* ordered CdTe₀.₂₅Se₀.₇₅ in P4̄3m: SCAN harmonic mean of the directional hole effective masses 0.195 m_e
* AgCoTi₄ in P4/mmm: r2SCAN average volume per atom 15.8 Å³/atom
* SnSrAuAgCl₆ in R3: TASK (remark: doubtful) harmonic mean of the directional hole effective masses 2.743 m_e
* ZrSnNa₂S₄ in P2/m, with the lattice vectors of Na₂SnZrSe₄: r2SCAN (remark: without LO-TO splitting) top zone-centre optical mode 284 cm⁻¹
* Na₂Rb₂SeTe in P4mm: HSE06 calculated smallest direct gap 2.745 eV
* C₆Br₄O₆Ru₂ in C2/m, at p = 1 GPa: r²SCAN+rVV10 average volume per atom 17.8 Å³/atom
* InMo₂C in P6̄m2: r2SCAN average volume per atom 14.4 Å³/atom
* InZr₃N in Pm3̄m: PBEsol E_form -0.97 eV/atom
* InAu₂Si₃ in P4̄m2: SOGGA E_form 0.08 eV/atom
* Sb2S2Se in R-3m, -0.75% biaxial strain in the (0001) plane: rVV10 (remark: doubtful) strain energy 0.873 meV per atom
* Pb₃CdSe₃Te in R3m: PET-MAD-S 1.6 (machine-learned potential) average volume per atom 32.8 Å³/atom
* SnAl₂ZnN₄ in I4̄: LDA (remark: doubtful: it includes the strain energy of another functional's geometry) E_form -0.96 eV/atom
* 2H-tungsten disulfide in P6₃/mmc, uniaxially strained by +3% along [112̄0]: PET-OMAD-S+D3(BJ) (machine-learned potential) strain energy 10.80 meV per atom, uniaxial stress (+ tensile, − compressive) 6.921 GPa
* SnNiCu in P4₂/mmc: r2SCAN E_form -0.05 eV/atom
* Bi₂NbTaO₁₀ in Amm2: N12 mean electronic dielectric constant ε∞ 4.712, polarization-averaged long-wavelength refractive index 2.171
* cuprite (cuprous oxide), +3% equibiaxial strain in (111): HSE06 calculated smallest direct gap 1.949 eV; vs measured: unstrained Cu2O (cubic, Pn-3m): band gap = 2.17 eV (298 K)
* NiCuCo₂Zr₈ in P422: HSE03 DOS near EF (about ±0.4 eV) 0.909 states/eV per atom
* Ga₂Zn₂Al₂Sr in R3̄m: PET-OMat-S (machine-learned potential) E_form -0.19 eV/atom
* rocksalt gallium antimonide: LDA average volume per atom 22.5 Å³/atom
* TaRu2Cu in I-4m2: LDA E_form -0.02 eV/atom
* BiScCsH in P3m1: SG4 (remark: without LO-TO splitting) top zone-centre optical mode 1333 cm⁻¹
* half-Heusler SnCuMg: PBEsol average volume per atom 19.4 Å³/atom; vs measured: volume = 20.09 Å³/atom (diffraction)
* GaNb₆Ti in Amm2: PBEsol average volume per atom 17.1 Å³/atom
* Ga₂Cu₂Se₃S in C2, at p = 4 GPa: HSE06 softest optical mode frequency at q = 0 (negative if unstable) 61.37 cm⁻¹
* PtZrS₃Te in P3m1, +1% equibiaxial strain in (0001): r²SCAN+D3(BJ) a 3.756 Å, lattice constant c 11.35 Å, density ρ 6.109 g/cm^3, nearest-neighbor distance averaged over all atoms 2.550 Å, smallest first-neighbour distance of platinum 2.478 Å, first-shell Pt bond distance (max.) 2.604 Å
* ordered Mg₀.₂₅Zn₀.₇₅O in P4̄m2, +1% equibiaxial strain in (001): PET-OMat-S (machine-learned potential) strain energy 0.834 meV per atom, average in-plane stress (tensile positive) 1.077 GPa
* Zn₄Pt₆MoNb in I4/mmm: PET-MAD-S 1.6 (machine-learned potential) average volume per atom 14.7 Å³/atom
* cubic dicalcium stannide: PET-OMat-S (machine-learned potential) (remark: without LO-TO splitting) top zone-centre optical mode 167 cm⁻¹
* LN-type zinc metastannate: r2SCAN (remark: without LO-TO splitting) top zone-centre optical mode 701 cm⁻¹
* Sr₄SiGeO₈ in F222, [100]–[001] shear strain: +1.5%: HSE06 softest optical mode frequency at q = 0 (negative if unstable) 72.62 cm⁻¹
* Zn₃MgGe₄As₈ in P1, with the lattice vectors of MgZn₃Si₄As₈: HSE06 softest optical mode frequency at q = 0 (negative if unstable) 51.64 cm⁻¹
* TiLi₂N₂ in P3̄m1: MACE-MPA-0 (machine-learned potential) average volume per atom 9.0 Å³/atom